Simulation summary

Within GGA-PBEsol, CoNiSi [#62] is found to have a cell parameter a of 4.931 Å, a lattice parameter b of 3.656 Å, a c lattice constant of 7.003 Å, a crystallographic density D_x of 7.667 g/cm³, a mean distance to the closest neighbouring atom of 2.289 Å and a closest atom–atom distance of 2.284 Å. When it is measured, a = 4.964 Å (powder, Guinier X-ray diffraction, on the paper's own axes).

Within r²SCAN, hcp Zn [P63/mmc] (remark: doubtful: the k-mesh, or the interpolation on it, may be too coarse) is found to have a cell parameter a of 2.593 Å and a c lattice constant of 5.025 Å. Measurements on it find a = 2.665, c = 4.947 Å (293 K).